DFT results

Q: What does DFT-HSE06 give for a neutral Li interstitial in InGa5P6 (Pm) (24-atom cell, from the pure elements) (remark: doubtful: it includes the strain energy of another functional's geometry)?
A: The formation energy is 0.87 eV.

Task: estimate the DFT-r2SCAN result for a (0001) film of CrCo3 (about 8 Å thick, with Ir for the outermost Co) (remark: doubtful: the cells may be in different spin or electronic states, so their differences needn't come from the stated change).
Answer: magnetic moment 0.22 μB per atom

Task: estimate the TM result for VTaC2 (P3).
Answer: density of states within about 0.4 eV of the Fermi level 0.475 states/eV per atom

Q: What does MACE-MPA-0 (machine-learned potential) give for the (10-11) surface plane of intermetallic Au4InGa2 (No. 166) (7.3 Å thin film)?
A: The surface energy is 0.46 J/m².

Q: What does DFT-r2SCAN give for a Cd substitutional on Ir (CdIr) in Ca4IrO6 (calcium iridium oxide) (No. 167) (on 1 of 4 sublattice sites)?
A: The net spin moment of the cell is 5 μB and the largest spin moment on one atom is 0.873 μB.

Q: What does HSE12 give for the (001) surface plane of ordered PbSe0.5Te0.5 (No. 129) (12.6 Å thin film)?
A: The electron affinity is 3.53 eV.

Task: estimate the DFT-PBEsol result for the (001) surface of V2Ru (Cmcm) (6.3 Å film).
Answer: density of states within about 0.2 eV of the Fermi level 1.224 states/eV per atom

Q: What does DFT-r2SCAN give for the (001) surface plane of ordered Ge0.4Si0.6 (No. 15) (9.3 Å thick hydrogen-passivated film)?
A: The surface energy relative to the bulk and H2 molecules is 0.303 J/m².

Q: What does MACE-MPA-0 (machine-learned potential) give for neutral Cd on the Te site (CdTe) (next to 4 Zn) in ordered Cd0.25Zn0.75Te (No. 115) (32-atom cell, chemical potentials of the pure elements)?
A: The formation energy is 2.53 eV.

Q: What does optPBE-vdW give for a neutral Zn vacancy in Ca3Ag7Zn2 (C2/m) (36-atom cell, from the pure elements) (remark: doubtful: it includes the strain energy of another functional's geometry)?
A: The formation energy is 0.47 eV.

Experimentally, bulk BaZrO3 (Pm-3m) has a band gap of 4.97 eV (powder, 295 K, diffuse reflectance).
Task: estimate the HSEsol result for the (10-10) surface of BaZrO3 (R-3c) (6.8 Å film).
Answer: computed band gap 5.26 eV

Q: What does DFT-HSE06 give for a Hg substitutional on Al (HgAl) in L12 titanium trialuminide (No. 221) (on 1 of 24 sublattice sites)?
A: The substitution energy is 0.43 eV.

Q: What does PET-OMat-S (machine-learned potential) give for intermetallic Mg4IrCu (No. 123)?
A: The shear modulus (Hill average) is 39.59 GPa, the Young's modulus (Hill average) is 98.78 GPa, the elastic constant C11 is 120.3 GPa, the elastic constant C12 is 60.22 GPa, the elastic constant C13 is 51.95 GPa and the elastic constant C33 is 62.52 GPa.

Q: What does EV93 give for the (110) surface plane of intermetallic RhNiCuGa (No. 216) (6.1 Å thin film)?
A: The work function is 4.24 eV.

Q: What does HISS give for ZrSn2S4Se2 (No. 12) (remark: doubtful)?
A: The hole mass (harmonic mean over directions) is 0.675 m_e.

Q: What does DFT-PBEsol give for neutral Sn on the Bi site (SnBi) in PbBi2SnO6 (lead bismuth tin oxide) (No. 148) (40-atom cell, chemical potentials of the pure elements) (remark: doubtful: the cells may differ in a second way, such as a distortion that only some of them made, so their differences needn't come from the stated change)?
A: The formation energy is 0.35 eV.

Task: estimate the PET-MAD-S 1.6 (machine-learned potential) result for the (11-20) surface of TaWMo4Al2 (R-3m) (4.4 Å film).
Answer: surface energy 2.44 J/m²

Task: estimate the DFT-PBEsol result for MgCeCu2 (P63/mmc).
Answer: formation energy -0.06 eV per atom

Task: estimate the DFT-PBEsol result for intermetallic Ta3MoRu10Co2 (No. 139).
Answer: formation energy -0.14 eV per atom

Q: What does TASK give for Sr2BiNbO6 (R3)?
A: The median energy of the optical transitions is 7.867 eV.

Task: estimate the MACE-MPA-0 (machine-learned potential) result for a neutral Mo-site vacancy (v_Mo) (site 1 of 2) in Mo3VTe8 (molybdenum vanadium telluride) (No. 187) (36-atom cell, chemical potentials of the pure elements) (remark: doubtful: it includes the strain energy of another functional's geometry).
Answer: formation energy 2.09 eV

Q: What does r²SCAN+rVV10 give for the (10-10) surface plane of BaMnP2Se8 (No. 147) (5.3 Å thin film)?
A: The work function is 5.46 eV.

Q: What does DFT-PBEsol give for CaAlSiO4F (C2/c)?
A: The bulk modulus is 131 GPa.

Task: estimate the PBEsol+DMFT result for the (001) surface of Rh2Zn (I4/mmm) (5.5 Å film).
Answer: largest lasting moment of a d shell in the paramagnet 0.366 μB, largest instantaneous moment of a d shell 1.228 μB and mass enhancement of the quasiparticles 1.544